Computed values

Task: estimate the PBEsol result for the (010) surface of demicheleite-(I) (BiSI) (film 6.3 angstroms in thickness).
Answer: calculated band gap 1.38 eV
In experiments on bulk BiSI (Pnma), the band gap is 1.5 eV (powder, room-temperature diffuse reflectance).

Q: What does PBE+D4 give for the (110) surface of zinc-blende AlAs in #216 (film 12.2 angstroms in thickness)?
A: The calculated band gap is 1.03 eV.
Experimentally, bulk AlAs (F-43m) has a band gap of 2.2 eV (0 K).

Task: estimate the PBE+D3 result for the (110) surface of chalcopyrite AgInSe<sub>2</sub> in #122 (film 6.4 angstroms in thickness).
Answer: calculated band gap 1.55 eV
As measured, bulk AgInSe2 (I-42d) has a band gap of 1.18 eV.

Task: estimate the PBE0@PBE result for Mg<sub>2</sub>GeSnN<sub>4</sub> in #7.
Answer: calculated band gap 3.63 eV

Task: estimate the LDA result for a sheet of delta-GaSe (3 layers thick).
Answer: calculated band gap 1.13 eV
In the lab, GaSe (P63mc) shows a band gap of 3.5 eV (film, 1 layer, 77 K, scanning tunnelling spectroscopy).

Task: estimate the HSE06@PBE result for the (11-20) surface of La2WO6 in R-3 (9.6 Å film).
Answer: calculated band gap 4.79 eV

Q: What does LDA give for the (100) surface of Zn<sub>3</sub>SSe<sub>2</sub> in #36 (film 11.7 angstroms in thickness)?
A: The calculated band gap is 1.98 eV.

Task: estimate the HSE06@PBE result for the (100) surface of anatase-type ZrO<sub>2</sub> (film 4.0 angstroms in thickness).
Answer: calculated band gap 5.97 eV
In the lab, bulk ZrO2 (P21/c) shows a band gap of 5.5 eV.

Q: What does LDA give for a sheet of CdTeMoO<sub>6</sub> in #113 (layer number N = 1)?
A: The calculated band gap is 3.17 eV.
Experiment gives bulk CdTeMoO6 (tetragonal, P-421m) a band gap of 3.59 eV.

Task: estimate the r2SCAN result for the (111) surface of Ir<sub>2</sub>P in #225 (film 12.9 angstroms in thickness).
Answer: calculated band gap 0.00 eV

Task: estimate the LDA result for Co<sub>5</sub>Ni in #10.
Answer: calculated band gap 0.00 eV

Task: estimate the RPBE result for Ta<sub>3</sub>Nb<sub>4</sub>VN<sub>8</sub> in #8.
Answer: calculated band gap 0.00 eV